With GGA-PBEsol, we obtain for Cd₂SeSO₈ (Amm2, orthorhombic) (at the lattice parameters of Cu₂SeSO₈) a mean nearest-neighbor separation of 1.661 Å and a mean bond length between the Cd site and its 6 nearest neighbours of 2.195 Å.
With WC, we obtain for lanthanum lutetium oxide (P3m1, trigonal) (remark: doubtful) an average electron effective mass of 1.44 mₑ.
Calculations on In₂AlP₂As (P3m1, trigonal) with GGA-PBE yield a heat of formation of -0.31 eV atom⁻¹.
With HSEsol, we obtain for mercuric sulfide (P6₃mc, hexagonal) a calculated minimum direct band gap of 0.343 eV. Measurements on HgS (P3121) find a band gap of 2.0 eV (red form).
Calculations on HfSiC2 (P3m1) with GGA-PBE yield an average electron effective mass of 0.55 mₑ.
Calculations on SrCaCd₄P₄ (C2/m, monoclinic) with PET-OMAD-S (machine-learned potential) yield a heat of formation of -0.60 eV atom⁻¹.
With GGA-PBEsol, we obtain for wurtzite lithium chloride a cell volume per atom of 20.5 Å³ per atom. In the lab, LiCl (Fm-3m) shows a volume of 17.00 Å³/atom (diffraction).
With PET-OMat-S (machine-learned potential), we obtain for VCo2 (P-3m1) a C44 of 32.47 GPa, a Voigt-Reuss-Hill Poisson ratio ν_VRH of 0.418, a polycrystalline longitudinal sound velocity of 5.185 km/s, an isotropic aggregate VS of 1.942 km/s and a Debye temperature from elastic wave velocities of 291.2 K.
Calculations on PdNiGe2 (Pmn21) with GGA-PBEsol yield a cell volume per atom of 14.6 Å³ per atom.
With PET-OMat-S (machine-learned potential), we obtain for K₂Hg₃Sn₂S₈ (C2, monoclinic) a cell volume per atom of 29.9 Å³ per atom. When K2Hg3Sn2S8 (Aea2) is measured, the volume is 27.20 Å³/atom (293 K, diffraction).
Calculations on Al₄PN₃ (P4̄3m, cubic) (at the lattice parameters of Ga₄PN₃) with GGA-PBE yield a mean nearest-neighbor separation of 2.055 Å and a mean bond length between the Al site and its 4 nearest neighbours of 2.084 Å.
Calculations on Janus PtSSe (P3m1) (P3m1 order with 50% unlike pairs) with PBE+D3(BJ) yield a ρ of 9.224 g cm⁻³ and a mean nearest-neighbor separation of 2.450 Å.
With PBE0@PBE, we obtain for HgAsNI₂ (Amm2, orthorhombic) a calculated minimum direct band gap of 2.897 eV.
With PET-MAD-S 1.6 (machine-learned potential), we obtain for WSiC₂ (P4̄m2, tetragonal) (remark: without LO-TO splitting) a highest-frequency Γ mode without LO–TO splitting of 761 cm^-1.
With SevenNet-0+D3(BJ) (machine-learned potential), we obtain for Rb₂PbGeO₄ (C2, monoclinic) (remark: without LO-TO splitting) a highest-frequency Γ mode without LO–TO splitting of 648 cm^-1.
With GGA-PBE, we obtain for In₂YAlN₄ (Cm, monoclinic) an orientationally averaged effective hole mass (harmonic average) of 1.929 mₑ, a GH of 49.19 GPa, a polycrystalline Young's modulus (Hill) of 130.8 GPa, a Voigt-Reuss-Hill Poisson ratio ν_VRH of 0.330 and a polycrystalline longitudinal sound velocity of 5.923 km/s.
Calculations on K4CdP2 (R-3m) (+3% uniaxial strain along [0001], other dimensions held) with HSE06@PBE yield a calculated minimum direct band gap of 1.641 eV.
With GGA-PBE, we obtain for cubic cadmium(II) fluoride (remark: without LO-TO splitting) a highest-frequency Γ mode without LO–TO splitting of 287 cm^-1. Experimentally, it has a highest zone-centre phonon of 315 cm⁻¹ (300 K, Raman scattering).
With HSEsol, we obtain for Cd₂SeTe (R3m, rhombohedral) (at the lattice parameters of Hg₂SeTe) a calculated minimum direct band gap of 0.816 eV.
With MACE-MPA-0 (machine-learned potential), we obtain for Fe₂PdPt₃Ni₂ (Pmmm, orthorhombic) a lowest optical-branch frequency at the BZ center (negative for an imaginary mode) of 85.77 cm^-1.
Calculations on a 2D form of BiSbCl₆ with DFT-LDA yield a calculated electronic band gap of 2.72 eV.
With BLYP, we obtain for TeSe (Imma, orthorhombic) a calculated electronic band gap of 0.00 eV. In experiments on Se0.5Te0.5 (alloy, P3121), the optical gap is 0.75 eV (approximate, nominal composition, optical absorption).
With GGA-PBEsol, we obtain for BaPbTi₂O₆ (Pmm2, orthorhombic) (under uniaxial strain of -2% in the [001] direction) a cell volume per atom of 12.5 Å³ per atom.
Calculations on BaSrZrSnO₆ (Pmmm, orthorhombic) with DFT-LDA yield an average electron effective mass of 0.41 mₑ.
With HSE06@PBE, we obtain for Cs₄ClBr₃ (Cmmm, orthorhombic) a calculated minimum direct band gap of 5.463 eV.
Calculations on delta-TiH2 (Fm-3m) with PET-OMat-S (machine-learned potential) (remark: without LO-TO splitting) yield a highest-frequency Γ mode without LO–TO splitting of 1274 cm^-1.
Calculations on ZrTi₂Cr₂N₅ (R3m, rhombohedral) with PET-OMat-S (machine-learned potential) yield a GH of 144.4 GPa, a polycrystalline Young's modulus (Hill) of 359.6 GPa, a C11 of 457.4 GPa, a C12 of 162.5 GPa, a C13 of 138.2 GPa and a C33 of 345.4 GPa.
With PBE+D3(BJ), we obtain for CdSn2Zn3O6 (Pmm2) a longest Zn bond length in the first coordination shell of 2.126 Å.
Calculations on CuPt-ordered InGaSb₂ (biaxial ε∥ = -1%, (112̄0) plane) with GGA-PBEsol yield a cell volume per atom of 31.2 Å³ per atom.
Calculations on ZrHf3O8 (Cmmm) with DFT-LDA yield a cell volume per atom of 12.2 Å³ per atom.
Calculations on PdPt₂Te₃ (Cmc2₁, orthorhombic) (biaxial ε∥ = +1%, (001) plane) with GGA-PBE (remark: doubtful) yield a strain energy per atom of 2.084 meV/atom.
Calculations on Be2Ta (Fd-3m) (at 6 GPa) with PET-OMAD-S (machine-learned potential) yield a lowest optical-branch frequency at the BZ center (negative for an imaginary mode) of 168.6 cm^-1.